Crystal; Symmetry; Case; Method; Remark; Result; expt.
Mo₂AlC MAX phase; P6₃/mmc, #194; -; HSE06 hybrid DFT; -; density of states within about 0.2 eV of the Fermi level 0.355 states/eV per atom; -
YScO₄; Cm, #8; under 6 GPa; HSE06 hybrid DFT; without LO-TO splitting; top optical phonon 1031 cm-1; -
In₃AlP₃Sb; Pmm2, #25; -; optB88-vdW; doubtful: it includes the strain energy of another functional's geometry; energy of formation -0.25 eV/atom; -
LaTaO₄; Cmc2₁, #36; -; HSE06 hybrid DFT; -; volume 13.7 Å³/atom; volume = 13.61 Å³/atom (diffraction)
ScCd₃AlO₆; R3m, #160; under 16 GPa; TASK; -; calculated smallest direct gap 1.781 eV; -
Mg2Mn3O8; P63mc; -; HSE06 hybrid DFT; doubtful: the cells may differ in a second way, such as a distortion that only some of them made, so their differences needn't come from the stated change; calculated band gap 3.25 eV; -
SnCd₃STe₃; Pm, #6; -; DFT (PBEsol); -; volume 26.4 Å³/atom; -
Cs₂NaInI₄; P2/m, #10; -; r²SCAN+rVV10; doubtful; hole mass (harmonic mean over directions) 0.954 m_e; -
Sc₃Ru₂Ni; P4/mmm, #123; -; r2SCAN meta-GGA; -; density of states within about 0.4 eV of the Fermi level 0.504 states/eV per atom; -
Be₂ZnCdS₄; Pc, #7; -; HSE06 hybrid DFT; -; energy of formation -1.01 eV/atom; -
Cs₃AuI₂; I4/mmm, #139; in the unit cell of Rb₃AuI₂; HSE06 hybrid DFT; -; calculated band gap 3.27 eV; -
InGaI6; C2; -; HSE06+D3(BJ); -; bulk modulus 18 GPa; -
Co2CuAl; Fm-3m; -; HSE06 hybrid DFT; doubtful; energy of formation -0.17 eV/atom; -
HfGeO₄; I4₁/amd, #141; -; DFT (PBEsol); -; "hole mass (harmonic mean over directions) 2.311 m_e; shear modulus (Hill average) 91.61 GPa; Young's modulus (Hill average) 240.9 GPa; elastic constant C11 384.9 GPa; elastic constant C12 83.35 GPa"; -
TiZr3SSe7; P3m1; -; r²SCAN+D3(BJ); -; lowest optical phonon at the zone centre (negative if imaginary) 18.38 cm⁻¹; -
AgSc2In; P4/mmm; on the lattice of MgSc2In; r2SCAN meta-GGA; -; lowest optical phonon at the zone centre (negative if imaginary) 70.75 cm⁻¹; -
Ga₂AlPSb₂; I-4m2, #119; -; PET-OMat-S (machine-learned potential); -; volume 21.5 Å³/atom; -
HfTi₅Mo₂Ga₄; C2/m, #12; -; r2SCAN meta-GGA; -; energy of formation -0.46 eV/atom; -
Pt₂Rh; I4/mmm, #139; -; HISS; -; "density of states within about 0.2 eV of the Fermi level 0.864 states/eV per atom; mean Fermi velocity 5.723 10⁵ m/s"; -
Hg₄ZnS₄Se; R3m, #160; -; r²SCAN+rVV10; -; energy of formation -0.37 eV/atom; -
AlTaO4; F-43m; -; RPA@r²SCAN; -; energy of formation -3.03 eV/atom; -
Zn₂Ga₃AlO₈; R-3m, #166; under biaxial strain of -1.5% in the (0001) plane; r2SCAN meta-GGA; -; static permittivity 9.6; -
1T-TiS2; P-3m1; +2% uniaxial strain along [11-20], other dimensions held; r²SCAN+rVV10; -; calculated band gap 0.19 eV; unstrained TiS2 (C6, P-3m1): optical gap = 0.7 eV (298 K, Ti1+xS2, x near 0)
La₃LuO₆; P3m1, #156; under 15 GPa; HSE06 hybrid DFT; -; volume 14.0 Å³/atom; -
Cs₂PdS₂; Immm, #71; -; HSE06 hybrid DFT; -; volume 29.4 Å³/atom; -
RhPt₃; I4/mmm, #139; -; r2SCAN meta-GGA; -; volume 14.9 Å³/atom; -
Lu₃N₂; P-3m1, #164; -; r2SCAN meta-GGA; -; "density 11.19 g/cm³; mean distance to the nearest neighbour 2.319 Å; lattice constant a 3.369 Å; lattice constant c 8.344 Å; mean distance from the Lu site to its first shell of neighbours 2.349 Å"; -
RhCu₂Al₃; P-3m1, #164; -; rev-vdW-DF2; -; energy of formation -0.51 eV/atom; -
Sr6AlFeO2; Fm-3m; -0.5% uniaxial strain along [111]; DFT (PBEsol); without LO-TO splitting; top optical phonon 303 cm-1; -
Zr₃Ir₂CuAl₃; P-62m, #189; -; DFT (PBEsol); -; density of states within about 0.2 eV of the Fermi level 0.362 states/eV per atom; -
zinc-blende GaSb; F-43m; -; HISS; -; calculated band gap 1.15 eV; band gap = 0.73 eV (zinc blende, 300 K, direct)
HfTaGe₄; C2/m, #12; -; DFT (PBEsol); -; elastic Debye temperature 381.6 K; -